Simulation summary

Formula, Space group, Method, Result, measured
BiMnO3, C2/c, r2SCAN+U+rVV10, calculated energy gap 0.19 eV, "band gap 0.9 eV (monoclinic distorted perovskite, powder, soft X-ray emission and absorption)"
MnO₂, Pnma, r2SCAN+U, ΔHf -1.83 eV/atom, MnO2 (phase not stated): formation enthalpy -520.1 kJ/mol (298 K)
Mn₃O(CN₂)₂, R-3m, r2SCAN, "max. atomic moment 4.20 Bohr magnetons; magnetisation μ0M 0.00 T; lowest energy among non-FM spin configurations, referenced to FM -121 meV per magnetic atom", -
CsNiF3, R-3m, r2SCAN, "max. atomic moment 1.70 Bohr magnetons; magnetisation μ0M 0.00 T; lowest energy among non-FM spin configurations, referenced to FM -29 meV per magnetic atom", "CsNiF3 (P63/mmc): ordered moment 2.26 μB (for Ni, neutron diffraction); CsNiF3 (phase not stated): saturation moment per atom 0.12 μB (4.2 K, not the form ordering near 2.7 K)"
Cs₆TlTe₂, Immm, PBE, calculated density 3.60 g cm⁻³; formation energy with respect to competing phases 67 meV atom⁻¹; atomization energy per atom 1.89 eV/atom, -
Li₃V₂O₅, C2/c, r2SCAN+U, net magnetization 0.00 μB/atom, -
Pb₂Th₃O₈, P4/mmm, r2SCAN, calculated energy gap 2.53 eV, -
La₂CuTcO₆, P2₁/c, r2SCAN, net magnetization 0.00 μB/atom, -